How well do first-principles methods describe Zr3Fe (Cmcm)?

Volume. Calculations give 19.16 Å³/atom with PBEsol, 19.18 Å³/atom with EAM (force field), 19.93 Å³/atom with r²SCAN, 19.9 Å³/atom with MACE-MPA-0 (machine-learned potential), 20.05 Å³/atom with SevenNet-0 (machine-learned potential) and 19.97 Å³/atom with PBE. Experiment gives 20.09 Å³/atom (diffraction).